Simulation summary

M-type LuTaO<sub>4</sub> / DFT (r2SCAN) / formation energy from the elements: -3.5 eV/atom
ScGeTe<sub>4</sub> (#36) / r2SCAN+rVV10 / interlayer spacing in the crystal: 8.11 Å / shortest interatomic distance between layers: 3.78 Å
Zr<sub>6</sub>NiAs<sub>2</sub>(10-10) surface (#189), outermost layer Zr, subsurface As / DFT (r2SCAN) / surface energy σ: 1.7 J/m2
Rb<sub>2</sub>AgAsS<sub>4</sub>(001) surface (#2), outermost layer Ag, subsurface 2 S, from the bulk band edges / r2SCAN+rVV10 / valence band maximum below the vacuum level: 4.7 eV
cubic perovskite CsHgF3 (Pm-3m), (110) surface, ending in half a plane of F over CsHgF / DFT (r2SCAN) / energy of occupied surface states above the valence band maximum: 0.14 eV / mean in-plane tensile surface stress: -0.2 N/m
rock-salt ThC (Fm-3m), (110) surface, ending in ThC over ThC / DFT (r2SCAN) / workfunction: 2.3 eV
TaO<sub>2</sub> (#14) / DFT (r2SCAN) / volume per atom: 12 A^3/atom [experiment: TaO2 (I41/a): volume = 11.31 Å³/atom (diffraction)]
SrZrO3 (Pnma), O migration by the vacancy mechanism, charge: -2, path: the easiest / r2SCAN on a learned potential's paths / migration barrier: 0.59 eV
ordered MoSe<sub>1.5</sub>S<sub>0.5</sub> (#156), Se-on-Mo antisite (Se<sub>Mo</sub>), 1b site (1/3, 2/3, 0.49) / r2SCAN+rVV10 with HSE06 band edges (remark: further charges may be stable) / zero-phonon line for hole capture in charge state -1: 0.76 eV / reorganisation energy λ for hole capture by a centre of charge -1: 0.04 eV / peak photon energy emitted if hole capture by the -1 charge state is radiative: 0.73 eV / emission FWHM at 300 K for hole capture in charge state -1: 0.10 eV
SrNi<sub>2</sub>(AsO<sub>4</sub>)<sub>2</sub>(01-15) surface (#148), outermost layer O, subsurface 2 O / r2SCAN+U / shift of the outer O atoms toward the vacuum, relative to the slab midplane: 0.07 Å
CaZn(CO<sub>3</sub>)<sub>2</sub>(10-14) surface (#148), outermost layer O, subsurface O and C, from the bulk band edges / hybrid DFT (HSE06) / conduction band minimum below the vacuum level: 1.5 eV
Mg3P2 (Ia-3), interstitial Li, in the growth that favours it most / r2SCAN with HSE06 band edges / energy of formation for net charge +1 with the electron chemical potential at the VBM: -1.72 eV / energy of formation for net charge 0 with the electron chemical potential at the VBM: 0.48 eV
Zr<sub>6</sub>Pd<sub>7</sub>Al<sub>16</sub>(100) surface (#225), outermost layer half a plane of Pd, subsurface Zr / DFT (r2SCAN) / mean in-plane tensile surface stress: 1.5 N/m
skutterudite CoAs<sub>3</sub>, vacant As site (Va<sub>As</sub>), at the defect's most favorable μ limit / r2SCAN with HSE06 band edges (remark: further charges may be stable) / energy of formation for net charge -1 with the electron chemical potential at the VBM: 2.65 eV
SrMoN<sub>3</sub> (#1), vacant N site (Va<sub>N</sub>), Wyckoff position 1a (0.65, 0.38, 0.68) / hybrid DFT (HSE06) / (+2/+1) thermodynamic transition level above the valence band edge: 0.66 eV / (+2/+1) thermodynamic transition level below the conduction band edge: 0.77 eV / (+1/0) thermodynamic transition level above the valence band edge: 1.00 eV / (+1/0) thermodynamic transition level below the conduction band edge: 0.42 eV
ordered Ga<sub>0.5</sub>Al<sub>0.5</sub>N (#26), hole trapped by its own lattice distortion / DFT (r2SCAN) (remark: no self-trapped carrier was found) / polaron binding energy: 0.00 eV
baddeleyite-type ScOF(001) surface, outermost layer O, subsurface F, from the bulk band edges / DFT (r2SCAN) / conduction band minimum below the vacuum level: 3.0 eV
CaWO4 (I41/a), interstitial O / r2SCAN with HSE06 band edges (remark: further charges may be stable) / emission linewidth at 300 K for electron capture by the -1 charge state: 0.77 eV
PbZrO<sub>3</sub> (#62) / DFT (r2SCAN) / nearest-neighbour Zr–O distance: 2.10 Å / nearest-neighbour Pb–O distance: 2.53 Å
Lu<sub>5</sub>GaS<sub>9</sub> (#2), substitutional Mn on the Ga site (Mn<sub>Ga</sub>) / r2SCAN with HSE06 band edges / emission linewidth at 300 K for electron capture by the 0 charge state: 0.42 eV
MgV<sub>2</sub>O<sub>6</sub>(11-1) surface (#15), outermost layer O, subsurface V, from the bulk band edges / DFT (r2SCAN) / valence band maximum below the vacuum level: 8.9 eV
Y<sub>4</sub>TiSi<sub>2</sub>O<sub>9</sub>F<sub>6</sub> (#63), neutral vacant Si site (Va<sub>Si</sub>), Si-rich growth conditions / DFT (r2SCAN) / variation of the total magnetic moment: 0.0 μ_B
IrSbS (Pbca), F on S's site / r2SCAN with HSE06 band edges (remark: further charges may be stable) / no. of unpaired e⁻ (charge +1): 0.00 / no. of unpaired e⁻ (charge 0): 1
KCu<sub>4</sub>AsS<sub>4</sub> (#4) / r2SCAN with HSE06 band edges (remark: only lower bounds) / p-type pinning level above the valence band edge: -0.04 eV / n-type doping limit below the CBM: 1.10 eV